Relaxed structures from a DFT study of interstitial W in C (Fd-3m)

They can include metastable forms and reference structures, such as a clean host or a free molecule. Learned potentials proposed many of the starting structures, and made any amorphous part.

A periodic cell (C128W, charge +4), relaxed in r2SCAN with forces of up to 0.49 eV/Å left:
129
Lattice="7.1195 -7.1195 0 7.1195 0 7.1195 0 -7.1195 7.1195" pbc="T T T"
C 4.898 -3.998 1.35
C 3.125 -2.238 1.323
C 6.727 -5.779 1.406
C 1.372 -0.465 1.365
C 7.575 -8.464 2.243
C 4.009 -4.9 2.229
C 2.235 -3.124 2.219
C 5.795 -6.688 2.261
C 6.683 -7.571 3.129
C 4.898 -5.788 3.123
C 8.434 -5.776 3.101
C 3.125 -4.013 3.107
C 6.667 -3.997 3.118
C 4.889 -2.256 3.086
C 1.345 -2.232 3.113
C 3.08 -0.489 3.066
C 7.577 -10.223 4.003
C 9.334 -8.466 4.005
C 5.782 -8.45 4.004
C 4.003 -6.674 4.005
C 7.559 -6.672 4.005
C 2.241 -4.893 3.995
C 5.782 -4.895 4.004
C 4.002 -3.131 3.996
C 10.078 -5.727 4.819
C 6.679 -9.334 4.886
C 4.894 -7.56 4.89
C 8.446 -7.567 4.887
C 3.122 -5.785 4.89
C 6.671 -5.783 4.89
C 1.371 -3.984 4.882
C 4.895 -4.012 4.89
C 8.422 -3.979 4.881
C 3.094 -2.26 4.884
C 6.68 -2.244 4.91
C 4.873 -0.747 4.884
C 7.632 -11.982 5.786
C 5.774 -10.206 5.771
C 9.34 -10.233 5.778
C 11.088 -8.522 5.789
C 4 -8.447 5.774
C 7.558 -8.45 5.778
C 2.24 -6.677 5.785
C 5.781 -6.672 5.776
C 9.316 -6.667 5.774
C 4.003 -4.895 5.777
C 7.556 -4.891 5.774
C 5.786 -3.131 5.785
C 13.059 -6.842 6.487
C 6.665 -11.13 6.664
C 4.89 -9.335 6.665
C 8.447 -9.34 6.662
C 3.123 -7.567 6.669
C 6.67 -7.56 6.663
C 10.237 -7.558 6.667
C 1.372 -5.797 6.688
C 4.894 -5.782 6.661
C 8.445 -5.78 6.666
C 3.111 -4.003 6.66
C 6.679 -4.012 6.669
C 10.211 -3.979 6.681
C 4.906 -2.264 6.69
C 8.473 -2.242 6.676
C 6.836 -0.608 6.839
C 12.208 -5.985 7.087
C 9.338 -12.001 7.55
C 11.106 -10.23 7.55
C 5.779 -8.45 7.549
C 4 -6.671 7.545
C 7.558 -6.671 7.548
C 5.78 -4.891 7.545
C 4.016 -10.236 7.554
C 7.552 -10.224 7.551
C 2.242 -8.463 7.564
C 9.329 -8.446 7.553
C 9.345 -4.908 7.554
C 7.574 -3.132 7.563
C 7.647 -13.792 7.651
C 5.837 -11.988 7.667
C 12.896 -8.54 7.652
C 11.093 -6.732 7.669
C 8.44 -11.113 8.44
C 6.663 -9.337 8.443
C 10.221 -9.332 8.441
C 4.889 -7.566 8.427
C 8.445 -7.554 8.444
C 3.095 -5.776 8.415
C 6.678 -5.777 8.427
C 4.888 -3.983 8.414
C 8.47 -4.011 8.443
C 12.007 -7.619 8.528
C 10.228 -5.79 8.47
C 6.698 -2.26 8.484
C 9.33 -13.779 9.326
C 11.068 -11.959 9.252
C 5.781 -10.235 9.337
C 9.311 -10.204 9.314
C 12.887 -10.217 9.324
C 4.011 -8.468 9.32
C 7.547 -8.441 9.33
C 5.774 -6.665 9.295
C 9.341 -6.674 9.338
C 7.578 -4.899 9.317
C 7.57 -11.996 9.364
C 11.102 -8.462 9.362
C 4.839 -5.723 10.048
C 10.193 -11.082 10.184
C 8.432 -9.323 10.223
C 12.007 -9.322 10.219
C 10.225 -7.557 10.238
C 6.656 -7.547 10.226
C 8.487 -5.777 10.205
C 6.72 -3.967 10.185
C 10.923 -13.706 10.91
C 12.818 -11.804 10.905
C 9.266 -11.954 11.062
C 7.546 -10.219 11.116
C 11.063 -10.153 11.059
C 5.783 -8.509 11.09
C 9.326 -8.439 11.116
C 7.618 -6.676 11.088
C 11.959 -10.963 11.933
C 10.208 -9.311 11.999
C 8.472 -7.569 12.028
C 6.978 -5.763 11.996
W 12.215 -13.1 12.204
C 10.921 -11.807 12.757
C 9.32 -10.211 12.886
C 7.594 -8.486 12.916

A periodic cell (C128W, charge +2), relaxed in r2SCAN with forces of up to 0.76 eV/Å left:
129
Lattice="7.1195 -7.1195 0 7.1195 0 7.1195 0 -7.1195 7.1195" pbc="T T T"
C 6.673 -5.792 1.344
C 4.891 -4.01 1.343
C 3.137 -2.214 1.322
C 1.349 -0.427 1.322
C 7.582 -8.427 2.207
C 5.778 -6.681 2.235
C 4 -4.902 2.234
C 2.254 -3.099 2.207
C 6.682 -7.554 3.109
C 4.894 -5.788 3.121
C 8.447 -5.791 3.118
C 3.128 -4.001 3.109
C 6.67 -4.012 3.12
C 1.373 -2.19 3.091
C 4.89 -2.235 3.118
C 3.082 -0.481 3.099
C 7.64 -10.158 3.963
C 9.321 -8.478 4.016
C 5.795 -8.435 3.992
C 4.003 -6.676 4.007
C 7.555 -6.68 4.01
C 2.245 -4.884 3.992
C 5.78 -4.9 4.008
C 4 -3.125 4.01
C 10.865 -6.936 4.182
C 6.715 -9.306 4.876
C 4.9 -7.56 4.89
C 8.411 -7.599 4.914
C 3.121 -5.782 4.89
C 6.67 -5.788 4.897
C 1.376 -3.966 4.876
C 4.894 -4.012 4.897
C 8.447 -4.009 4.9
C 3.084 -2.271 4.914
C 6.673 -2.235 4.9
C 10.013 -5.898 5.006
C 4.787 -0.668 5.006
C 7.607 -11.969 5.753
C 5.828 -10.192 5.752
C 9.336 -10.248 5.792
C 4.01 -8.451 5.777
C 7.55 -8.463 5.792
C 2.229 -6.669 5.778
C 5.781 -6.676 5.784
C 4.003 -4.898 5.785
C 7.555 -4.902 5.788
C 5.778 -3.126 5.789
C 11.045 -8.577 5.866
C 9.223 -6.756 5.865
C 12.726 -6.933 6.043
C 10.867 -5.073 6.043
C 6.66 -11.14 6.652
C 8.431 -9.369 6.687
C 4.9 -9.343 6.657
C 3.124 -7.558 6.666
C 6.664 -7.57 6.678
C 10.171 -7.631 6.74
C 1.339 -5.782 6.658
C 4.899 -5.782 6.668
C 8.411 -5.805 6.708
C 3.111 -4.017 6.678
C 6.681 -4 6.662
C 10.201 -3.991 6.709
C 4.878 -2.271 6.707
C 8.469 -2.214 6.655
C 6.689 -0.482 6.71
C 11.908 -5.897 6.896
C 5.795 -4.883 7.543
C 7.582 -3.099 7.535
C 7.563 -13.784 7.56
C 5.762 -12.038 7.593
C 9.341 -12.019 7.565
C 7.543 -10.255 7.571
C 4.017 -10.237 7.559
C 11.114 -10.249 7.572
C 5.779 -8.457 7.566
C 9.3 -8.498 7.606
C 12.892 -8.479 7.587
C 2.238 -8.443 7.551
C 4.01 -6.669 7.559
C 7.55 -6.684 7.571
C 9.322 -4.908 7.586
C 11.045 -6.757 7.686
C 6.715 -5.767 8.414
C 4.913 -3.964 8.413
C 8.493 -3.983 8.418
C 6.7 -2.189 8.416
C 8.447 -11.139 8.461
C 6.661 -9.353 8.462
C 10.222 -9.368 8.477
C 8.431 -7.578 8.478
C 11.997 -7.599 8.499
C 4.9 -7.548 8.451
C 3.132 -5.78 8.45
C 10.203 -5.805 8.499
C 9.349 -13.783 9.344
C 11.153 -11.968 9.3
C 12.942 -10.158 9.266
C 4.017 -8.45 9.345
C 5.827 -6.643 9.301
C 7.64 -4.855 9.267
C 7.557 -12.022 9.351
C 9.334 -10.254 9.362
C 5.776 -10.242 9.351
C 7.543 -8.462 9.364
C 11.114 -8.463 9.357
C 9.335 -6.684 9.356
C 5.119 -5.557 9.991
C 6.854 -3.826 10.052
C 10.256 -11.138 10.246
C 8.447 -9.352 10.247
C 12.032 -9.305 10.192
C 10.23 -7.57 10.245
C 6.66 -7.543 10.249
C 8.495 -5.768 10.194
C 13.183 -11.724 10.839
C 9.317 -12.036 11.144
C 7.557 -10.242 11.131
C 11.154 -10.192 11.077
C 5.762 -8.483 11.147
C 9.341 -8.457 11.127
C 7.607 -6.643 11.078
C 12.242 -10.883 11.784
C 6.917 -5.559 11.789
W 12.101 -12.821 11.926
C 10.252 -9.343 12.008
C 8.458 -7.549 12.01
C 9.349 -10.236 12.891
C 7.563 -8.451 12.892

A periodic cell (C128W), relaxed in r2SCAN with forces of up to 0.35 eV/Å left:
129
Lattice="7.1195 -7.1195 0 7.1195 0 7.1195 0 -7.1195 7.1195" pbc="T T T"
C 4.901 -3.993 1.347
C 3.106 -2.254 1.307
C 1.325 -0.45 1.328
C 6.708 -5.769 1.374
C 7.551 -8.46 2.22
C 5.792 -6.673 2.237
C 4.008 -4.895 2.228
C 2.216 -3.127 2.221
C 2.976 -0.548 3.012
C 6.675 -7.561 3.118
C 4.898 -5.785 3.118
C 8.437 -5.785 3.109
C 3.116 -4.013 3.111
C 6.676 -4.005 3.115
C 4.905 -2.277 3.068
C 1.325 -2.232 3.111
C 7.597 -10.207 4.005
C 9.299 -8.483 3.988
C 5.791 -8.442 4.005
C 4.008 -6.673 4.006
C 7.555 -6.673 4.006
C 2.235 -4.892 4.008
C 5.782 -4.895 4.004
C 4.002 -3.132 3.99
C 4.766 -0.684 4.62
C 6.707 -9.306 4.91
C 4.898 -7.561 4.895
C 8.438 -7.569 4.894
C 3.123 -5.785 4.895
C 6.666 -5.783 4.896
C 1.376 -3.979 4.908
C 4.894 -4.008 4.889
C 8.404 -3.97 4.885
C 3.093 -2.249 4.881
C 6.677 -2.23 4.881
C 9.918 -5.635 5.038
C 11.101 -8.482 5.719
C 7.658 -11.96 5.84
C 5.819 -10.159 5.835
C 9.358 -10.228 5.783
C 4.007 -8.451 5.785
C 7.576 -8.438 5.787
C 2.235 -6.671 5.788
C 5.782 -6.675 5.784
C 9.261 -6.682 5.812
C 4.008 -4.896 5.784
C 7.538 -4.889 5.79
C 5.78 -3.115 5.776
C 10.254 -7.548 6.65
C 6.709 -11.087 6.711
C 4.901 -9.331 6.687
C 8.475 -9.331 6.677
C 3.116 -7.569 6.666
C 6.676 -7.564 6.675
C 1.377 -5.771 6.701
C 4.894 -5.79 6.671
C 8.406 -5.793 6.708
C 3.126 -4.003 6.676
C 6.659 -4.005 6.675
C 4.895 -2.222 6.651
C 8.436 -2.212 6.667
C 6.734 -0.49 6.711
C 10.15 -3.926 6.753
C 12.202 -5.852 6.922
C 4.002 -6.69 7.548
C 7.599 -13.795 7.593
C 5.821 -11.964 7.639
C 9.358 -12.015 7.571
C 4.001 -10.23 7.568
C 7.591 -10.215 7.583
C 11.13 -10.237 7.562
C 2.216 -8.459 7.553
C 5.787 -8.467 7.55
C 12.902 -8.466 7.566
C 9.366 -8.444 7.559
C 7.55 -6.675 7.577
C 11.161 -6.691 7.607
C 5.78 -4.904 7.565
C 9.303 -4.893 7.603
C 7.551 -3.119 7.562
C 4.905 -7.612 8.403
C 3.093 -5.798 8.431
C 6.676 -5.798 8.449
C 6.665 -2.233 8.448
C 8.475 -11.121 8.467
C 6.688 -9.341 8.458
C 10.249 -9.344 8.454
C 8.468 -7.562 8.453
C 12.018 -7.583 8.478
C 10.242 -5.783 8.463
C 4.894 -4.029 8.459
C 8.436 -4.013 8.468
C 9.299 -13.811 9.316
C 11.101 -12.08 9.318
C 5.787 -10.249 9.331
C 12.901 -10.234 9.334
C 3.981 -8.524 9.275
C 7.585 -8.454 9.345
C 11.135 -8.453 9.345
C 5.814 -6.728 9.276
C 9.352 -6.673 9.347
C 7.565 -4.903 9.341
C 7.575 -12.011 9.36
C 9.366 -10.239 9.353
C 4.764 -6.062 9.997
C 10.252 -11.148 10.249
C 8.468 -9.345 10.237
C 12.016 -9.321 10.216
C 6.691 -7.572 10.227
C 10.242 -7.563 10.235
C 8.465 -5.782 10.237
C 6.732 -3.968 10.193
C 4.035 -7.058 10.743
C 9.259 -11.985 11.113
C 7.55 -10.222 11.123
C 11.157 -10.19 11.107
C 5.815 -8.524 11.071
C 9.351 -8.451 11.126
C 7.585 -6.66 11.141
C 13.127 -11.713 11.239
W 11.896 -12.924 11.997
C 12.192 -10.875 11.952
C 10.24 -9.335 12.015
C 8.466 -7.563 12.017
C 6.861 -5.703 12.104
C 9.302 -10.194 12.906
C 7.566 -8.459 12.897
C 10.694 -11.928 12.98
C 13.133 -13.682 13.205

A periodic cell (C128W, charge -2), relaxed in r2SCAN with forces of up to 0.91 eV/Å left:
129
Lattice="7.1195 -7.1195 0 7.1195 0 7.1195 0 -7.1195 7.1195" pbc="T T T"
C 4.908 -4.005 1.337
C 3.129 -2.251 1.313
C 6.721 -5.772 1.379
C 1.363 -0.45 1.355
C 7.57 -8.459 2.226
C 5.797 -6.675 2.234
C 4.011 -4.9 2.222
C 2.229 -3.128 2.22
C 6.679 -7.562 3.116
C 4.9 -5.789 3.115
C 8.446 -5.784 3.111
C 3.119 -4.02 3.112
C 6.675 -4.006 3.115
C 4.904 -2.266 3.084
C 1.334 -2.244 3.116
C 3.039 -0.531 3.055
C 7.593 -10.226 3.993
C 9.297 -8.5 3.993
C 5.786 -8.443 3.995
C 11.028 -7.114 3.955
C 4.006 -6.676 4.004
C 7.557 -6.678 4.003
C 2.23 -4.9 4.01
C 5.783 -4.899 4.003
C 3.999 -3.138 3.997
C 4.755 -0.722 4.75
C 6.698 -9.327 4.888
C 4.897 -7.565 4.892
C 8.426 -7.586 4.895
C 3.122 -5.79 4.898
C 6.668 -5.787 4.893
C 1.351 -4.006 4.903
C 4.894 -4.014 4.891
C 8.414 -3.977 4.881
C 3.087 -2.271 4.901
C 6.677 -2.238 4.889
C 9.924 -5.654 5.024
C 5.808 -10.218 5.725
C 7.633 -11.993 5.828
C 9.337 -10.25 5.783
C 4.005 -8.458 5.78
C 7.56 -8.455 5.777
C 11.104 -8.527 5.787
C 2.243 -6.681 5.797
C 5.78 -6.678 5.784
C 9.253 -6.7 5.796
C 4.005 -4.899 5.785
C 7.543 -4.894 5.784
C 5.78 -3.122 5.78
C 10.65 -4.884 5.873
C 6.696 -11.108 6.676
C 4.895 -9.362 6.651
C 8.459 -9.338 6.672
C 3.128 -7.57 6.678
C 6.667 -7.569 6.674
C 10.25 -7.559 6.655
C 1.387 -5.778 6.715
C 4.895 -5.786 6.673
C 8.407 -5.803 6.697
C 3.118 -4.007 6.676
C 6.668 -4.006 6.668
C 10.149 -3.961 6.743
C 4.893 -2.239 6.673
C 8.452 -2.226 6.671
C 6.75 -0.548 6.747
C 12.26 -5.88 6.904
C 11.125 -10.222 7.547
C 7.623 -13.817 7.618
C 5.838 -11.982 7.629
C 9.363 -12.017 7.582
C 4.002 -10.252 7.555
C 7.569 -10.219 7.564
C 2.234 -8.464 7.563
C 5.776 -8.459 7.559
C 12.915 -8.482 7.575
C 9.35 -8.44 7.558
C 4.005 -6.675 7.567
C 7.547 -6.671 7.57
C 11.181 -6.687 7.588
C 5.781 -4.888 7.553
C 9.306 -4.891 7.6
C 7.565 -3.121 7.561
C 10.234 -9.331 8.446
C 6.689 -5.784 8.438
C 4.883 -3.967 8.411
C 6.68 -2.218 8.44
C 8.46 -11.117 8.458
C 6.673 -9.337 8.456
C 4.891 -7.56 8.454
C 8.452 -7.557 8.456
C 12.022 -7.58 8.469
C 3.115 -5.782 8.456
C 10.247 -5.784 8.454
C 8.453 -4.02 8.461
C 9.343 -13.802 9.349
C 11.093 -11.977 9.286
C 5.779 -10.247 9.333
C 9.335 -10.219 9.339
C 12.924 -10.186 9.294
C 3.99 -8.494 9.305
C 11.128 -8.437 9.332
C 9.344 -6.672 9.35
C 5.794 -6.627 9.323
C 7.59 -4.89 9.331
C 7.579 -12.016 9.361
C 7.554 -8.435 9.353
C 5.009 -5.554 10.017
C 10.215 -11.105 10.224
C 8.446 -9.332 10.235
C 12.002 -9.299 10.196
C 10.235 -7.561 10.232
C 6.781 -3.938 10.155
C 6.659 -7.543 10.261
C 8.454 -5.785 10.253
C 12.85 -11.693 10.79
C 9.277 -11.993 11.102
C 7.546 -10.225 11.126
C 11.099 -10.165 11.083
C 5.789 -8.517 11.105
C 9.346 -8.454 11.13
C 7.584 -6.689 11.186
C 12.156 -10.893 11.751
W 11.974 -12.899 12.031
C 10.225 -9.335 12.01
C 8.478 -7.586 12.024
C 6.88 -5.886 12.249
C 9.312 -10.205 12.912
C 7.58 -8.486 12.915
C 13.218 -13.743 13.228

A periodic cell (C128W, charge -2, net moment 2 μB), relaxed in r2SCAN with forces of up to 0.67 eV/Å left:
129
Lattice="7.1195 -7.1195 0 7.1195 0 7.1195 0 -7.1195 7.1195" pbc="T T T"
C 4.908 -4.006 1.332
C 3.129 -2.252 1.31
C 6.723 -5.772 1.38
C 1.365 -0.449 1.357
C 7.571 -8.458 2.228
C 5.798 -6.674 2.234
C 4.011 -4.899 2.221
C 2.229 -3.129 2.22
C 3.047 -0.542 3.042
C 6.681 -7.561 3.116
C 4.9 -5.788 3.114
C 8.45 -5.781 3.115
C 3.118 -4.021 3.111
C 6.676 -4.006 3.113
C 4.905 -2.271 3.082
C 1.334 -2.244 3.116
C 3.937 -0.03 3.934
C 7.591 -10.225 3.995
C 9.304 -8.5 3.991
C 5.787 -8.442 3.995
C 4.007 -6.674 4.004
C 7.56 -6.677 4.005
C 2.227 -4.901 4.011
C 5.783 -4.899 4.003
C 3.999 -3.14 3.996
C 4.762 -0.737 4.759
C 6.696 -9.326 4.889
C 4.897 -7.563 4.892
C 8.434 -7.584 4.892
C 3.121 -5.789 4.897
C 6.669 -5.786 4.894
C 1.348 -4.006 4.903
C 4.894 -4.014 4.891
C 8.412 -3.976 4.881
C 3.087 -2.273 4.902
C 6.677 -2.242 4.889
C 9.928 -5.66 5.025
C 5.803 -10.217 5.729
C 7.632 -11.997 5.827
C 9.335 -10.25 5.782
C 4.004 -8.454 5.779
C 7.561 -8.452 5.777
C 11.104 -8.529 5.794
C 2.242 -6.679 5.797
C 5.781 -6.676 5.783
C 9.262 -6.696 5.801
C 4.005 -4.898 5.784
C 7.545 -4.893 5.786
C 5.78 -3.123 5.781
C 10.654 -4.861 5.863
C 4.896 -9.356 6.65
C 6.694 -11.11 6.673
C 8.458 -9.337 6.673
C 3.127 -7.567 6.677
C 6.669 -7.567 6.674
C 10.25 -7.558 6.66
C 1.387 -5.776 6.716
C 4.896 -5.784 6.672
C 8.412 -5.8 6.701
C 3.117 -4.005 6.674
C 6.668 -4.006 6.67
C 10.149 -3.94 6.735
C 4.891 -2.24 6.675
C 8.45 -2.225 6.672
C 6.754 -0.556 6.752
C 12.272 -5.902 6.904
C 11.123 -10.219 7.546
C 7.625 -13.817 7.621
C 5.836 -11.989 7.625
C 9.363 -12.015 7.581
C 4.004 -10.244 7.55
C 7.567 -10.219 7.563
C 2.235 -8.463 7.564
C 5.776 -8.456 7.559
C 12.915 -8.484 7.578
C 9.347 -8.439 7.56
C 4.006 -6.672 7.566
C 7.547 -6.669 7.57
C 11.18 -6.689 7.586
C 5.78 -4.886 7.553
C 9.31 -4.888 7.598
C 7.564 -3.121 7.564
C 10.233 -9.328 8.445
C 6.688 -5.782 8.44
C 4.88 -3.962 8.407
C 6.68 -2.22 8.444
C 8.459 -11.116 8.457
C 6.673 -9.336 8.454
C 4.891 -7.556 8.455
C 8.45 -7.555 8.457
C 12.021 -7.58 8.469
C 3.116 -5.777 8.453
C 10.248 -5.783 8.452
C 8.452 -4.018 8.466
C 9.349 -13.802 9.349
C 11.091 -11.964 9.275
C 5.78 -10.249 9.329
C 9.332 -10.216 9.338
C 12.922 -10.185 9.298
C 3.993 -8.5 9.299
C 11.128 -8.436 9.333
C 9.344 -6.672 9.349
C 5.791 -6.619 9.325
C 7.585 -4.888 9.337
C 7.581 -12.016 9.362
C 7.552 -8.434 9.352
C 4.996 -5.538 10.006
C 10.211 -11.102 10.22
C 8.444 -9.331 10.234
C 12.001 -9.297 10.198
C 10.235 -7.56 10.233
C 6.772 -3.935 10.165
C 6.658 -7.543 10.262
C 8.453 -5.788 10.254
C 12.842 -11.702 10.804
C 9.269 -11.989 11.108
C 7.546 -10.225 11.125
C 11.093 -10.16 11.081
C 5.79 -8.527 11.103
C 9.345 -8.453 11.129
C 7.586 -6.694 11.188
C 12.122 -10.902 11.774
W 11.979 -12.922 12.014
C 10.222 -9.328 12.008
C 8.479 -7.587 12.023
C 6.892 -5.907 12.261
C 9.308 -10.198 12.911
C 7.58 -8.489 12.915
C 13.228 -13.751 13.233

A periodic cell (C128W, charge -4), relaxed in r2SCAN with forces of up to 0.44 eV/Å left:
129
Lattice="7.1195 -7.1195 0 7.1195 0 7.1195 0 -7.1195 7.1195" pbc="T T T"
C 4.901 -4.004 1.338
C 3.131 -2.242 1.308
C 1.36 -0.432 1.346
C 6.708 -5.771 1.368
C 7.576 -8.447 2.223
C 5.787 -6.676 2.242
C 4.004 -4.896 2.229
C 2.233 -3.115 2.211
C 6.679 -7.557 3.118
C 4.898 -5.787 3.12
C 8.45 -5.781 3.111
C 3.125 -4.009 3.11
C 6.675 -4.006 3.113
C 4.908 -2.26 3.078
C 1.347 -2.225 3.111
C 3.036 -0.531 3.067
C 7.612 -10.189 3.97
C 9.308 -8.49 3.988
C 5.791 -8.446 4.002
C 10.983 -7.147 4.019
C 4.004 -6.676 4.008
C 7.561 -6.676 4.004
C 2.235 -4.893 3.997
C 5.783 -4.896 4.006
C 4.002 -3.132 3.997
C 4.757 -0.76 4.748
C 6.705 -9.32 4.891
C 4.898 -7.565 4.894
C 8.431 -7.584 4.893
C 3.117 -5.785 4.893
C 6.672 -5.784 4.894
C 1.361 -3.987 4.891
C 4.896 -4.009 4.891
C 8.421 -3.972 4.88
C 3.096 -2.271 4.905
C 6.675 -2.228 4.886
C 9.924 -5.65 5.033
C 7.583 -11.991 5.745
C 5.82 -10.223 5.74
C 9.345 -10.247 5.778
C 4.005 -8.459 5.784
C 7.564 -8.451 5.777
C 11.116 -8.545 5.807
C 2.222 -6.675 5.782
C 5.78 -6.676 5.784
C 9.253 -6.701 5.797
C 4.005 -4.898 5.784
C 7.547 -4.89 5.784
C 5.783 -3.12 5.783
C 10.649 -4.884 5.887
C 12.871 -6.811 6.264
C 6.681 -11.13 6.659
C 4.897 -9.362 6.656
C 8.46 -9.345 6.67
C 3.118 -7.564 6.672
C 6.67 -7.569 6.674
C 10.241 -7.56 6.67
C 1.334 -5.789 6.667
C 4.896 -5.785 6.674
C 8.411 -5.798 6.695
C 3.116 -4.011 6.678
C 6.673 -4.002 6.666
C 10.15 -3.959 6.749
C 4.898 -2.252 6.691
C 8.438 -2.198 6.658
C 6.719 -0.519 6.759
C 12.149 -5.923 6.99
C 7.602 -13.809 7.593
C 5.81 -11.997 7.623
C 9.349 -12.022 7.569
C 4 -10.247 7.556
C 7.568 -10.237 7.555
C 11.131 -10.236 7.563
C 2.226 -8.452 7.56
C 5.778 -8.459 7.56
C 9.348 -8.451 7.559
C 12.92 -8.49 7.597
C 4.005 -6.676 7.569
C 7.551 -6.67 7.563
C 5.785 -4.889 7.555
C 9.309 -4.881 7.601
C 7.564 -3.101 7.555
C 11.099 -6.683 7.657
C 6.677 -9.348 8.447
C 6.694 -5.783 8.429
C 4.898 -3.977 8.43
C 8.459 -4.003 8.441
C 8.462 -11.125 8.458
C 10.239 -9.343 8.454
C 4.892 -7.56 8.458
C 8.456 -7.562 8.45
C 12.002 -7.584 8.499
C 3.137 -5.786 8.473
C 10.217 -5.783 8.483
C 6.678 -2.215 8.451
C 11.168 -11.985 9.334
C 5.777 -10.251 9.33
C 9.353 -10.233 9.347
C 12.936 -10.187 9.299
C 3.989 -8.488 9.304
C 7.563 -8.448 9.34
C 9.345 -6.668 9.344
C 5.808 -6.636 9.328
C 7.609 -4.862 9.293
C 9.349 -13.802 9.352
C 7.575 -12.02 9.358
C 11.13 -8.456 9.357
C 5.116 -5.569 10.088
C 6.812 -3.868 10.098
C 10.253 -11.124 10.241
C 8.454 -9.34 10.234
C 12.016 -9.322 10.217
C 6.672 -7.55 10.229
C 10.232 -7.566 10.239
C 8.48 -5.782 10.205
C 13.138 -11.786 10.898
C 9.286 -11.991 11.105
C 7.548 -10.224 11.128
C 11.163 -10.222 11.105
C 5.801 -8.51 11.093
C 9.341 -8.45 11.13
C 7.577 -6.631 11.091
C 12.242 -10.975 11.802
C 6.832 -5.573 11.796
C 10.242 -9.351 12.02
C 8.439 -7.547 12.012
W 11.943 -12.984 12.095
C 9.311 -10.196 12.919
C 7.55 -8.446 12.907

A periodic cell (C128W, charge -3, net moment 1 μB), relaxed in r2SCAN with forces of up to 0.38 eV/Å left:
129
Lattice="7.1195 -7.1195 0 7.1195 0 7.1195 0 -7.1195 7.1195" pbc="T T T"
C 4.907 -4.006 1.333
C 3.128 -2.253 1.311
C 6.723 -5.772 1.381
C 1.368 -0.448 1.358
C 7.571 -8.458 2.226
C 5.797 -6.674 2.234
C 4.009 -4.899 2.22
C 2.225 -3.13 2.22
C 6.68 -7.56 3.116
C 4.9 -5.787 3.114
C 8.454 -5.782 3.118
C 3.117 -4.021 3.112
C 6.677 -4.005 3.115
C 4.904 -2.267 3.083
C 1.332 -2.247 3.115
C 3.042 -0.536 3.056
C 7.588 -10.227 3.99
C 9.297 -8.501 3.99
C 5.785 -8.441 3.994
C 11.021 -7.132 3.969
C 4.007 -6.675 4.003
C 7.559 -6.678 4.004
C 2.225 -4.901 4.01
C 5.784 -4.899 4.003
C 3.998 -3.139 3.996
C 4.759 -0.724 4.757
C 6.693 -9.33 4.889
C 4.897 -7.563 4.891
C 8.426 -7.59 4.893
C 3.121 -5.789 4.896
C 6.67 -5.786 4.894
C 1.346 -4.007 4.902
C 4.894 -4.013 4.891
C 8.421 -3.978 4.882
C 3.088 -2.272 4.9
C 6.677 -2.239 4.887
C 9.936 -5.657 5.043
C 5.802 -10.223 5.723
C 7.634 -12.001 5.827
C 9.335 -10.25 5.78
C 4.006 -8.457 5.781
C 7.557 -8.456 5.775
C 11.107 -8.528 5.791
C 2.243 -6.68 5.796
C 5.78 -6.677 5.783
C 9.257 -6.705 5.793
C 4.005 -4.898 5.784
C 7.546 -4.894 5.785
C 5.781 -3.121 5.78
C 10.649 -4.943 5.939
C 6.696 -11.112 6.671
C 4.893 -9.362 6.651
C 8.457 -9.338 6.671
C 3.128 -7.569 6.677
C 6.667 -7.569 6.674
C 10.251 -7.559 6.654
C 1.388 -5.777 6.716
C 4.896 -5.786 6.672
C 8.41 -5.802 6.697
C 3.118 -4.005 6.674
C 6.668 -4.006 6.667
C 10.153 -3.96 6.735
C 4.891 -2.238 6.673
C 8.452 -2.225 6.67
C 6.753 -0.549 6.755
C 12.269 -5.889 6.899
C 11.125 -10.217 7.544
C 7.626 -13.817 7.622
C 5.838 -11.986 7.627
C 9.364 -12.016 7.582
C 4 -10.25 7.552
C 7.567 -10.22 7.563
C 2.235 -8.464 7.564
C 5.773 -8.458 7.558
C 12.915 -8.481 7.575
C 9.349 -8.438 7.556
C 4.006 -6.674 7.567
C 7.545 -6.668 7.568
C 11.18 -6.683 7.582
C 5.779 -4.886 7.551
C 9.306 -4.883 7.601
C 7.563 -3.119 7.561
C 10.233 -9.327 8.443
C 6.685 -5.784 8.44
C 4.881 -3.96 8.402
C 6.679 -2.214 8.437
C 8.46 -11.115 8.458
C 6.673 -9.338 8.454
C 4.89 -7.558 8.456
C 8.45 -7.555 8.455
C 12.023 -7.577 8.467
C 3.119 -5.777 8.454
C 10.245 -5.781 8.452
C 8.445 -4.018 8.465
C 11.097 -11.963 9.271
C 5.779 -10.248 9.331
C 9.335 -10.216 9.338
C 12.924 -10.181 9.291
C 3.989 -8.496 9.303
C 11.128 -8.434 9.33
C 9.342 -6.669 9.349
C 5.787 -6.62 9.327
C 7.583 -4.886 9.333
C 9.349 -13.801 9.352
C 7.583 -12.016 9.365
C 7.552 -8.434 9.352
C 5.002 -5.533 10.004
C 6.773 -3.926 10.146
C 10.217 -11.102 10.221
C 8.446 -9.331 10.233
C 11.999 -9.295 10.198
C 10.234 -7.559 10.231
C 6.656 -7.542 10.261
C 8.448 -5.787 10.253
C 12.85 -11.684 10.788
C 9.287 -11.992 11.111
C 7.55 -10.226 11.127
C 11.098 -10.162 11.082
C 5.787 -8.519 11.104
C 9.348 -8.456 11.13
C 7.583 -6.693 11.19
C 12.147 -10.897 11.752
W 11.981 -12.897 12.002
C 10.226 -9.334 12.008
C 8.48 -7.588 12.022
C 6.896 -5.913 12.264
C 9.317 -10.201 12.912
C 7.58 -8.488 12.916
C 13.223 -13.746 13.239
